Simulation summary

Crystal, Symmetry, System, experiment, Theory, Remark, Result
pyrochlore Y₂Mn₂O₇, -, (211)-oriented surface, -, r2SCAN+rVV10, -, surface energy per unit area 2.12 J m⁻²
Sc₃PS₂, "Immm, No. 71", B interstitial defect, -, DFT-r2SCAN, -, binding energy for single-B insertion -2.63 eV; V(host + one B atom) − V(host) 8.8 Å^3; net cell magnetic moment change ΔM for one added B atom 0.00 μ_B
CuNi₉O₁₀, "P1̄, No. 2", -, -, DFT-r2SCAN, -, E_form -1.10 eV per atom
TiW7, P4/mmm, -, -, DFT-r2SCAN, -, elongation of the equilibrium crystal shape 1.01; flatness of the crystal's equilibrium form 1; largest {hkl} Wulff area fraction 35.6 %; area-averaged γ of the equilibrium crystal shape (ECS) 3.53 J m⁻²; formation energy of a 5 nm nanoparticle 0.371 eV per atom; particle sphericity from the Wulff construction 0.96
ZnGaON, "Pmc2₁, No. 26", -, -, DFT-r2SCAN, -, mass per unit volume 5.89 g/cm³; E_compound − E_competing phases 42 meV per atom; E_coh 4.10 eV per atom
Bi₄As₂S₃, "P3̄m1, No. 164", "neutral vacancy on the Bi sublattice, Bi-rich regime", -, r2SCAN+rVV10, -, formation enthalpy 2.27 eV
RbK3(SeO3)2, P-3, -, -, "G₀W₀@r2SCAN, before the exciton", -, calculated G0W0 band gap without excitonic effects 7.38 eV
Zr₂Ni₂In, "P4/mbm, No. 127", "(111)-oriented surface, spin polarisation off", -, DFT-r2SCAN, -, WF 3.89 eV
La₆Rh₃Ir, "P2₁/m, No. 11", -, -, r2SCAN+rVV10, with most of the surface rearranged, elongation of the equilibrium crystal shape 1; flatness of the crystal's equilibrium form 1.145; largest {hkl} Wulff area fraction 25 %; area-averaged γ of the equilibrium crystal shape (ECS) 0.89 J m⁻²; formation energy of a 5 nm nanoparticle -0.442 eV per atom; particle sphericity from the Wulff construction 0.92
Mn₁₆O₃₁Se, "Fmm2, No. 42", -, -, r2SCAN+U, -, mass per unit volume 5.21 g/cm³; E_compound − E_competing phases 121 meV per atom; DOS(EF) 0.09 per eV per atom
Sr₂PoTe, "P4/nmm, No. 129", -, -, DFT-r2SCAN, -, volume per atom 39.0 Å³ per atom
monoclinic Cr₃Te₄, -, -, "ordered moment = 2.68 μB (monoclinic, single crystal, for Cr, 3 K, field-dependent magnetization M(H)), saturation moment per atom = 0.986 μB (monoclinic)", DFT-r2SCAN, -, largest site-resolved magnetic moment 3.57 μ_B; magnetization 0.66 T; abs(P(EF)) 99 %; energetic preference for ferromagnetism over the lowest-lying alternative ordering 30 meV per magnetic atom
LaTaO4, P2/c, -, -, G₀W₀@r2SCAN, -, calculated G0W0 band gap 6.16 eV
hcp Co, -, spin polarisation off, "Co (β, fcc, Fm-3m): formation enthalpy = 0.11 kcal/mol (298 K, relative to hexagonal α-Co)", r2SCAN+rVV10, -, E_form 0.52 eV per atom
La3GaTe2, Fddd, -, -, DFT-r2SCAN, -, modulus of rigidity (G) 28 GPa; elastic modulus (E) 71 GPa
PbZr₇O₈Se₈, "R3, No. 146", spin polarisation off, -, r2SCANh, -, volume per atom 17.1 Å³ per atom